Calculated properties

[r2SCAN+rVV10] rock-salt MgO with 4 Be for Mg in 16 formula units, one quasi-random cell, (111) film at -2% biaxial strain, space group P1, pseudocubic axes a ≤ b ≤ c (remark: not checked against measurements; for one orientation of the dopants): a-axis lattice constant = 4.082 Å, b-axis length = 4.104 Å, lattice constant c = 4.180 Å, formula-unit volume = 17.49 Å^3, maximum deviation of the cell angles from 90° = 2.3 deg
[r2SCAN+rVV10] rutile TiO2 supercell (16 formula units) containing 1 oxygen vacancy and 2 Er substituting for Ti, most stable ordering identified (P1), optimized at zero stress, undistorted rutile axes labeled so that a ≤ b (remark: not checked against measurements; the rutile cell can't hold a distortion that may lower it): a-axis lattice constant = 4.628 Å, b-axis length = 4.650 Å, lattice constant c = 3.038 Å, formula-unit volume = 32.65 Å^3, maximum deviation of the cell angles from 90° = 2.7 deg
[DFT-LDA] Hf0.5Zr0.5O2 (polar orthorhombic Pca2₁) doped with Er on 18.8% of the cation sublattice and charge-balanced by vacancies on 4.69% of O sites, stress-free, Hf13Zr13Er6O61 SQS supercell, one configuration (remark: not checked against measurements; the polar phase is strongly distorted; a more distorted form of the stress-free polar phase is lower): a-axis lattice constant = 5.174 Å, b-axis lattice constant = 5.072 Å, c = 5.071 Å
[DFT-LDA] layered hexagonal (held flat) Al0.75Sc0.25N with Mg on 6.25% of the cation sites and compensating vacancies on 2.08% of the N sites, stress-free, one quasi-random Al33Sc12Mg3N47 cell (remark: not checked against measurements): a-axis lattice constant = 3.395 Å, c = 4.207 Å
[r2SCAN meta-GGA] hexagonal ScAgGe in P-62m: cell parameter a = 6.885 Å, lattice constant c = 4.028 Å [measured: a = 6.865 Å (Guinier powder X-ray diffraction)]
[DFT-LDA] rutile TiO2 with 1 Ca for Ti and 2 Ta for Ti in 16 formula units, lowest arrangement found, stress-free, space group P1, the ideal rutile cell's axes a ≤ b (remark: not checked against measurements; the rutile cell can't hold a distortion that may lower it): a-axis lattice constant = 4.598 Å, b-axis length = 4.599 Å, lattice constant c = 2.971 Å, formula-unit volume = 31.41 Å^3, maximum deviation of the cell angles from 90° = 0.1 deg
[DFT-LDA] Hf0.5Zr0.5O2 (polar orthorhombic Pca2₁) doped with Er on 6.25% of the cation sublattice and charge-balanced by vacancies on 1.56% of O sites, stress-free, Hf15Zr15Er2O63 SQS supercell, one configuration (remark: not checked against measurements): a-axis lattice constant = 5.206 Å, b-axis lattice constant = 5.011 Å, c = 5.040 Å
[DFT-LDA] Ruddlesden-Popper Sr3Ti2O7 with 2 Al for Ti and 1 O vacancy in 2 formula units, lowest arrangement found, stress-free, space group Cmmm, the ideal Ruddlesden-Popper cell's axes a ≤ b (remark: not checked against measurements): a-axis lattice constant = 3.772 Å, b-axis length = 3.772 Å, lattice constant c = 20.054 Å, formula-unit volume = 142.62 Å^3, average M–X–M angle between connected octahedra = 167.7 deg
[HSE06 hybrid DFT] wurtzite Al0.67Sc0.33N alloyed with Y at 12.5% of the cation sites, stress-free, Al26Sc16Y6N48 SQS supercell, one configuration (remark: not checked against measurements): a-axis lattice constant = 3.368 Å, c = 5.003 Å
[DFT-LDA] polar Pca2₁ ZrO2 with cation-site fractions of 3.12% Lu and 3.12% Ta, stress-free, Zr30LuTaO64 SQS supercell, one configuration (remark: not checked against measurements): a-axis lattice constant = 5.213 Å, b-axis lattice constant = 5.016 Å, c = 5.031 Å
[r2SCAN meta-GGA] moncheite (PtTe2) (remark: without dispersion, so weakly bound layers or chains may lie too far apart): cell parameter a = 4.047 Å, lattice constant c = 5.510 Å [measured: a = 4.025, c = 5.224 Å (trigonal 1T (CdI2 type), single crystal, X-ray diffraction)]
[r2SCAN+rVV10] h-BN-like Al0.75Sc0.25N with 8.33% Ga substitution on the cation sublattice, layers constrained to be planar, epitaxially strained to the (0001) plane of the wurtzite phase at 0% biaxial strain, single Al32Sc12Ga4N48 SQS (remark: not checked against measurements): a-axis lattice constant = 3.224 Å, c = 4.511 Å
[r2SCAN+rVV10] Ge-doped polar orthorhombic ZrO2 (Pca2₁) with Ge on 6.25% of cation sites, (001)-oriented film at +1% biaxial strain, single Zr30Ge2O64 special quasirandom structure (remark: not checked against measurements): a-axis lattice constant = 5.349 Å, b-axis lattice constant = 5.093 Å, c = 5.040 Å
[r2SCAN+rVV10] rocksalt-structured AlN with 4.17% of its cation sites taken by Zn and 4.17% by Ti, stress-free, Al44Zn2Ti2N48 SQS supercell, one configuration (remark: not checked against measurements): a-axis lattice constant = 4.058 Å
[r2SCAN meta-GGA] zinc blende ZnSe: cell parameter a = 5.667 Å [measured: a = 5.667 Å (cubic)]
[GGA-PBEsol] Ruddlesden-Popper Sr5Ti4O13, (001) film at +3% biaxial strain, space group Cmc21, the ideal Ruddlesden-Popper cell's axes a ≤ b (remark: not checked against measurements): a-axis lattice constant = 4.002 Å, b-axis length = 4.002 Å, lattice constant c = 35.018 Å, formula-unit volume = 280.47 Å^3, average M–X–M angle between connected octahedra = 168.9 deg
[GGA-PBEsol] AgCdSb in F-43m (remark: without dispersion, so weakly bound layers or chains may lie too far apart): cell parameter a = 6.550 Å
[GGA-PBEsol] wurtzite-type ZnS, at its own relaxed lattice constants: a-axis lattice constant = 3.782 Å, c = 6.209 Å
[GGA-PBEsol] rock-salt phase of AlN containing 4.17 at.% Be (cation basis) and 4.17 at.% O (anion basis), stress-free, Al46Be2N46O2 SQS supercell, one configuration (remark: not checked against measurements): a-axis lattice constant = 4.038 Å
[DFT-LDA] HfO2 (polar orthorhombic Pca2₁) doped with Tm on 12.5% of the cation sublattice and charge-balanced by vacancies on 3.12% of O sites, stress-free, Hf28Tm4O62 SQS supercell, one configuration (remark: not checked against measurements): a-axis lattice constant = 5.182 Å, b-axis lattice constant = 5.010 Å, c = 5.054 Å
[GGA-PBEsol] tetragonal YNi2Si2 in I4/mmm: cell parameter a = 3.9218 Å, lattice constant c = 9.4598 Å [measured: a = 3.963, c = 9.544 Å (powder X-ray diffraction)]
[DFT-LDA] layered hexagonal (held flat) GaN with Zn on 8.33% of the cation sites and O on 8.33% of the anion sites, stress-free, one quasi-random Ga44Zn4N44O4 cell (remark: not checked against measurements): a-axis lattice constant = 3.284 Å, c = 4.669 Å
[r2SCAN meta-GGA] h-BN-like AlN with 16.7% La substitution on the cation sublattice, layers constrained to be planar, epitaxially strained to the (0001) plane of the wurtzite phase at +1% biaxial strain, single Al40La8N48 SQS (remark: not checked against measurements): a-axis lattice constant = 3.283 Å, c = 5.041 Å
[r2SCAN meta-GGA] tetragonal HgCd2 in I4/mmm: cell parameter a = 3.979 Å, lattice constant c = 8.640 Å [measured: a = 3.965, c = 8.607 Å (MoSi2 type)]